Calculated properties

According to PBEsol, trigonal Zr4B2C2O in P-3m1, No. 164 has a bulk modulus B_0 of 228 GPa.
At the r2SCAN level, hexagonal Ti2Cu3PbO7 in P6_3/mcm, No. 193 shows a net spin moment of 0.1 μ_B/atom.
According to TASK, 24R-SiC has a calculated TASK lowest direct band gap minus fundamental band gap of 1.21 eV.
At the r2SCAN level, orthorhombic Ge4SiO4TeSe5 in C222_1, No. 20 shows a modulus of rigidity of 12 GPa and a modulus of elasticity in tension of 26 GPa.
At the r2SCAN+rVV10 level, rhombohedral MgTe in R-3m, No. 166 (temperature: 300) shows a maximum directional lattice thermal conductivity at room temperature from the Boltzmann transport equation with r2SCAN of 2.52 W/(m·K), a lattice contribution to the thermal conductivity at room temperature (directional average, single isotope per element, r2SCAN + BTE) of 2.40 W/(m·K), a Γ_4ph/Γ_total of heat-carrying phonons at room temperature (r2SCAN, BTE) of 8.7 %, a Λ at κ_cum/κ_L = 0.5 (r2SCAN phonon BTE, 300 K) of 17.6 nm, a lattice thermal conductivity along the a axis at room temperature from the Boltzmann transport equation with r2SCAN of 2.31 W/(m·K) and a κ_lat,b (300 K, BTE, r2SCAN) of 2.31 W/(m·K).
At the phonons alone in r2SCAN, at 300 K level, inverse perovskite AlSc3N (spin-orbit: if heavy) shows a phonon contribution to the electrical resistivity at room temperature at the r2SCAN level, with any spin-orbit coupling (SOC) correction included of 22.53 micro-ohm cm and an electron MFP at room temperature (r²SCAN, incl. SOC correction if any) of 8.8 nm.
According to r2SCAN, tetragonal Zn2GeSe4 in I-42m, No. 121 has a r2SCAN high-frequency relative permittivity of 6.81.
At the r2SCAN level, tetragonal MoOF4 in P4/n, No. 85 shows an average volume per atom of 14 A^3/atom. As measured, MoOF4 (P21/c) has a volume of 15.25 Å³/atom (diffraction).
According to optB86b-vdW, α-CF4 in C2/c has a net spin moment of 0.0 μ_B/atom.
At the Boltzmann equation in the hybrid HSE06 level, orthorhombic ScAuSr2O4 in Pbcn, No. 60 (temperature: 300) shows an average frequency-normalised phonon broadening at room temperature at the HSE06 level of 17.5 %.
At the r2SCAN+U level, monoclinic Fe5O8 in Cc, No. 9 shows a net spin moment of 0.0 μ_B/atom.
According to r2SCAN, tetragonal FeScSi3 in I4mm, No. 107 has an average volume per atom of 15 A^3/atom.